DFT results

ZrO2 (P42/nmc) by HSE06@PBE → calculated direct band gap 6.190 eV [experiment: ZrO2 (tetragonal, P42/nmc): smallest direct gap = 5.87 eV (film, nanostructure, 5 nm layers in Al2O3 nanolaminate, Al2O3 absorption subtracted, optical transmission and reflection)]
gamma-AlTi by r²SCAN → basal-plane resistivity due to electron-phonon scattering at 300 K 14.52 micro-ohm cm, c-axis electron-phonon resistivity at 300 K 26.47 micro-ohm cm, electron-phonon coupling parameter 0.386, electron mean free path at 300 K 6.096 nm [experiment: AlTi (phase not stated): resistivity = 48.5 μΩ cm (fused sample)]
CaP$_{2}$Zn$_{2}$ (P$\bar{3}$m1) by GGA-PBEsol → formation energy -0.71 eV per atom
KTe$_{2}$Y (R$\bar{3}$m), on the lattice of KLaTe2 by LDA → m$_{e}$* 0.50 m₀
CMoNNb (P3m1) by GGA-PBEsol → volume 10.5 Å³/atom
hcp Re (P6$_{3}$/mmc), at 2.5 GPa by r²SCAN → volume 14.6 Å³/atom [experiment: Re (P63/mmc) at ambient pressure: volume = 14.71 Å³/atom (diffraction)]
hexagonal La$_{2}$O$_{2}$S by PET-OMAD-S (machine-learned potential) → G$_{Hill}$ 41.69 GPa, Young's modulus E in the Hill approximation 108.9 GPa, C$_{11}$ 162.4 GPa, C$_{12}$ 69.90 GPa, C$_{13}$ 58.12 GPa, C$_{33}$ 149.8 GPa
TaRuN (P4/nmm) by PET-OMAD-S (machine-learned potential) → C$_{44}$ 132.0 GPa, Poisson's ratio (Voigt–Reuss–Hill average) 0.282, longitudinal sound velocity v$_{l}$ (polycrystalline) 6.036 km s⁻¹, shear sound speed (polycrystalline) 3.326 km s⁻¹, Debye temperature Θ$_{D}$ from the average sound velocity 485.4 K
Mo$_{2}$TaTi (Fm$\bar{3}$m) by PET-MAD-S 1.6 (machine-learned potential) → lowest zone-center optical phonon frequency (negative if imaginary) 177.3 1/cm
AuCuInPd (P3m1), on the lattice of InAuPdSn by GGA-PBEsol → average DOS within approximately ±0.2 eV of the Fermi level 0.351 states/eV per atom, average Fermi velocity 7.530 10⁵ m/s, ħω_p (directional average) 5.777 eV, intraband plasma energy for polarisation parallel to the basal plane 5.833 eV, ω$_{p}$ ∥ c 5.664 eV, (ρλ)_avg over directions 13.14 10⁻¹⁶ Ω m²
nickeline (AsNi) by r²SCAN → volume 14.1 Å³/atom [experiment: volume = 14.07 Å³/atom (diffraction)]
MgO$_{2}$Zn (P$\bar{6}$m2) by GW (G0W0@PBE) → calculated direct band gap 3.777 eV [experiment: MgO2Zn (alloy, P63mc): band gap = 4.5 eV (film)]